Computed values

Task: estimate the PBEsol result for monoclinic BaBiO3 [C2/m].
Answer: lattice parameter a 10.61 Å, b lattice parameter 6.134 Å, c 6.199 Å, ρ 7.951 g cm⁻³, mean NN distance 2.264 Å and angle between the a and c axes of the conventional cell 125.3 deg
In experiments on it, a = 6.182, b = 6.136, c = 8.663 Å (monoclinic distorted perovskite, ceramic, 300 K, X-ray powder diffraction, on the paper's own axes). In experiments on BaBiO3 (orthorhombic), the density is 7.88 g/cm³.

Task: estimate the LDA result for In2TeS [Fmmm].
Answer: lattice parameter a 6.812 Å, b lattice parameter 11.21 Å, c 11.28 Å, ρ 6.003 g cm⁻³ and mean NN distance 2.784 Å

Task: estimate the r²SCAN result for InAl$_3$P$_2$As$_2$ [Pmm2] (under an applied pressure of 0.5 GPa).
Answer: lattice parameter a 3.996 Å, b lattice parameter 4.009 Å, c 11.35 Å, ρ 3.722 g cm⁻³, mean NN distance 2.422 Å and minimum first-shell distance around Al 2.382 Å

Q: What does r²SCAN give for CoPt$_2$NiSi$_4$ [Pm] ((010)-plane biaxial strain: -2%)?
A: The lattice parameter a is 5.172 Å, the b lattice parameter is 3.543 Å, the c is 5.746 Å, the ρ is 9.782 g cm⁻³, the mean NN distance is 2.310 Å and the minimum first-shell distance around Pt is 2.413 Å.

Task: estimate the PBE+D3(BJ) result for SbVS$_4$ [P6$_3$/mmc] (FM spin arrangement).
Answer: lattice parameter a 3.400 Å, c 23.19 Å, ρ 4.305 g cm⁻³ and mean NN distance 2.509 Å

Task: estimate the PBE result for TiSiC2 [P63mc].
Answer: lattice parameter a 3.238 Å, c 10.41 Å, ρ 3.513 g cm⁻³ and mean NN distance 1.925 Å

Task: estimate the PBEsol result for ordered Cd$_{0.5}$Zn$_{0.5}$S [P3m1] (P3m1-type order, 50% pairs of dissimilar atoms).
Answer: lattice parameter a 3.937 Å, c 13.06 Å, ρ 4.582 g cm⁻³ and mean NN distance 2.373 Å

Task: estimate the PBE result for HoNi4Ga8 [I4/mmm, no. 139].
Answer: lattice parameter a 8.584 Å and c 5.155 Å

Q: What does PBE give for InGaPAs [P-4m2] (-2.4% biaxial strain in the (110) plane)?
A: The lattice parameter a is 4.125 Å, the c is 11.46 Å, the ρ is 4.950 g cm⁻³, the mean NN distance is 2.482 Å, the minimum first-shell distance around Ga is 2.426 Å and the maximum first-shell bond length around gallium is 2.472 Å.

Task: estimate the PBE+D3(BJ) result for stishovite (SiO$_2$) [P4$_2$/mnm] (under an applied pressure of 8 GPa).
Answer: lattice parameter a 4.158 Å, c 2.671 Å, ρ 4.322 g cm⁻³ and mean NN distance 1.760 Å
Experimentally, SiO2 (P42/mnm) at ambient pressure has a = 4.177, c = 2.666 Å (diffraction). Experimentally, SiO2 (stishovite (rutile structure), P42/mnm) at ambient pressure has a density of 4.29 g/cm³ (298 K).

Q: What does PBEsol give for YH$_2$F [P4/mmm] (under an applied pressure of 3 GPa)?
A: The lattice parameter a is 4.133 Å, the c is 4.254 Å, the ρ is 2.512 g cm⁻³, the mean NN distance is 2.082 Å, the minimum first-shell distance around H is 2.066 Å and the maximum first-shell bond length around hydrogen is 2.066 Å.

Q: What does PBE give for Si2CGe [Pmm2]?
A: The lattice parameter a is 3.451 Å, the b lattice parameter is 3.583 Å, the c is 5.114 Å, the ρ is 3.697 g cm⁻³, the mean NN distance is 2.096 Å and the minimum first-shell distance around C is 1.992 Å.

Q: What does PBE give for Ti$_3$MoSi$_4$ [Pm] (under uniaxial strain of +3% in the [010] direction)?
A: The lattice parameter a is 4.947 Å, the b lattice parameter is 3.777 Å, the c is 6.343 Å, the ρ is 4.930 g cm⁻³, the mean NN distance is 2.491 Å and the minimum first-shell distance around Mo is 2.544 Å.

Task: estimate the PBE result for CsAgO [I4/mmm].
Answer: lattice parameter a 10.42 Å, c 6.297 Å, ρ 4.991 g cm⁻³, mean NN distance 2.393 Å, minimum first-shell distance around O 2.071 Å and maximum first-shell bond length around oxygen 2.071 Å
Measurements on CsAgO (I4/mmm) find a = 10.243, c = 6.168 Å. Measurements on CsAgO (KAgO type, I-4) find a density of 5.26 g/cm³ (X-ray density).

Q: What does PBEsol give for Ba$_3$SrTaNbO$_9$ [P3m1]?
A: The lattice parameter a is 5.936 Å, the c is 7.611 Å, the ρ is 6.560 g cm⁻³ and the mean NN distance is 2.169 Å.

Task: estimate the PBE result for TiTaNb$_2$N$_4$ [P2/m] (under an applied pressure of 2.5 GPa).
Answer: lattice parameter a 5.331 Å, b lattice parameter 3.084 Å, c 5.372 Å, ρ 9.372 g cm⁻³, mean NN distance 2.159 Å and average Ti-site bond length (6 nearest neighbors) 2.136 Å